Formula	Symmetry	System	observed	Theory	Volume [Å³ per atom]
Rh$_2$NiCu$_2$Al$_5$	C2/m	-	-	DFT-PBEsol	14
WHf$_2$SiO$_8$	P3m1	-	-	optB88-vdW	25
TiBr2	P-3m1	-	-	DFT (LDA)	22
NaWO$_2$	R$\bar{3}$m	-	-	DFT (r2SCAN)	10
fcc Co	-	-	volume = 11.13 Å³/atom (291 K, diffraction)	EAM (force field)	11
ordered Ge$_{0.125}$Si$_{0.875}$	P$\bar{4}$3m	-1% uniaxial strain along [111]	-	Tersoff (force field)	20
Li$_3$Zn	Fm$\bar{3}$m	-	-	PET-OMat-S (machine-learned potential)	16
brucite-type H$_2$CdO$_2$	-	-	H2CdO2 (Cm): volume = 9.85 Å³/atom (diffraction)	SevenNet-0+D3(BJ) (machine-learned potential)	10
VWS3Te	Pmn2_1	-	-	optB88-vdW	20
1T-NbSe2	P-3m1	-0.5% biaxial strain in the (0001) plane	unstrained NbSe2 (P-6m2): volume = 22.24 Å³/atom (diffraction)	r2SCAN+rVV10	22
MnFeNi$_2$	Pmmm	+2% biaxial strain in the (100) plane	-	DFT-PBE	12
MgCu$_3$O$_4$	P$\bar{4}$3m	at 4 GPa	-	CHGNet 0.3.0 (machine-learned potential)	11